When face-centered cubic cobalt is calculated with GGA-PBEsol, the volume is 10.4 Å3/atom. In the lab, it shows a volume of 11.17 Å³/atom (diffraction).
When Sn4Pt(001) surface (space group #68) (9.6-Å-thick slab) is calculated with GGA-PBEsol (remark: doubtful), the N(E) within ~0.2 eV of E_F is 0.544 states/eV per atom.
We ran r²SCAN on ordered Si0.5Sn0.5(100) surface (space group #44) (6.3 Å slab, dangling bonds saturated with H) and found that its E_vac − E_CBM is 3.21 eV.
When InAuAg3Y (space group #160) is calculated with GGA-PBE (remark: doubtful: it includes the strain energy of another functional's geometry), the YAg4In–YAu4In mixing energy (F-43m endmembers as reference) is -22.52 meV/atom.
We ran r²SCAN on the (110) surface of TiRuTe (space group F-43m) (8.6 Å film) and found that its surface energy σ is 1.38 J m⁻².
When lithium gallium telluride (space group #160) is calculated with optB86b-vdW (remark: doubtful), the N(E) within ~0.2 eV of E_F is 0.049 states/eV per atom.
When NiCoFe (space group #156) is calculated with GGA-PBEsol, the magnetization M is 1.55 Bohr magnetons per atom. In the lab, Fe0.333Co0.333Ni0.333 (alloy, Fm-3m) shows a saturation moment per atom of 1.702 μB (5 K, SQUID magnetometry).
We ran GGA-PBE on the Au_Ca defect in MgCaF4 (space group #109) (1/4 substitution) and found that its energy of substitution is 9.58 eV.